Calculated properties

| Crystal | Space group | System | Functional | Result | measured |
|---|---|---|---|---|---|
| TiWO₅ | #31 | -0.5% (001) biaxial strain | HSEsol | calculated Eg^dir 3.030 eV | - |
| cadmium bromide | - | free-standing 2D crystal | HSE06 hybrid DFT | calculated Eg^dir 4.380 eV | - |
| Sc2InGaS6 | P-6m2 | - | HSE06 hybrid DFT | calculated Eg^dir 1.230 eV | - |
| NaInCl4 | P3m1 | - | HSEsol | calculated Eg^dir 1.280 eV | - |
| InAl2N3 | Cm | -1.2% biaxial strain in the (010) plane | PBE0@PBE | calculated Eg^dir 3.724 eV | - |
| ordered In₁.₅Al₀.₅O₃ | #146 | - | DFT (PBE) | calculated Eg^dir 1.927 eV | - |
| GeSb₂S₄ | - | free-standing 2D crystal | PBE0@PBE | calculated Eg^dir 1.427 eV | - |
| SnPt₂S₂Te₃Se | - | free-standing 2D crystal | r2SCAN meta-GGA | calculated Eg^dir 1.484 eV | - |
| KAlTe₂ | #140 | -1% (001) biaxial strain | DFT (PBEsol) | calculated Eg^dir 1.698 eV | - |
| ScYO₃ | #161 | uniaxially strained by -2.25% along [0001], zero transverse strain | WC | calculated Eg^dir 4.373 eV | - |
| Hf₃Si₃N₈ | #5 | - | HSE06@PBE | calculated Eg^dir 3.078 eV | - |
| CsAgO | #139 | - | r2SCAN+rVV10 | calculated Eg^dir 1.769 eV | - |
| SnSi2O6 | C2 | -0.8% biaxial strain in the (001) plane | PBE0@PBE | calculated Eg^dir 6.216 eV | - |
| Ba₂TiSnO₆ | #225 | +1.6% (001) biaxial strain | DFT (PBE) | calculated Eg^dir 2.894 eV | - |
| zinc-blende boron phosphide | #216 | -4.5% (111) biaxial strain | DFT (PBEsol) | calculated Eg^dir 2.501 eV | BP (F-43m): smallest direct gap = 4.25 eV (film, photo- and electroreflectance) |
| orthorhombic barium iodide | #62 | ε_[100] = +1.5%, uniaxial | PBE+D3(BJ) | calculated Eg^dir 3.472 eV | - |
| cadmium telluride | - | - | HSE06 hybrid DFT | calculated Eg^dir 1.455 eV | band gap = 1.5 eV (bulk) |
| InGaAl₂Sb₄ | #115 | - | GW (G₀W₀@PBE) | calculated Eg^dir 0.841 eV | - |
| ordered Cd₀.₅Hg₀.₅Se | #115 | at p = 1 GPa | B3LYP | calculated Eg^dir 1.056 eV | - |
| ordered CdS₀.₅Se₀.₅ | #115 | +4.5% (001) biaxial strain | DFT (PBE) | calculated Eg^dir 0.621 eV | - |
| boron nitride | #42 | +1.5% (010) biaxial strain, out-of-plane dimension fixed | GW (G₀W₀@PBE) | calculated Eg^dir 6.061 eV | BN (hexagonal (layered), P63/mmc): smallest direct gap = 6.42 eV (film, 300 K, photocurrent excitation spectroscopy) |
| LiGaO2 | P41212 | - | HSE06 hybrid DFT | calculated Eg^dir 5.068 eV | LiGaO2 (Pna21): band gap = 5.6 eV (powder, optical band gap) |
| rhombohedral bismuth ferrite | - | - | HSE06 hybrid DFT | calculated Eg^dir 3.378 eV; largest on-site spin moment 4.111 μ_B | ordered moment = 3.9 μB (for Fe, give or take 0.2, including the spin that spreads onto neighbouring oxygen, at 5 K, by inelastic neutron scattering, on a single crystal) |
| InGaSSe | - | free-standing 2D crystal | HSE06@PBE | calculated Eg^dir 2.903 eV | - |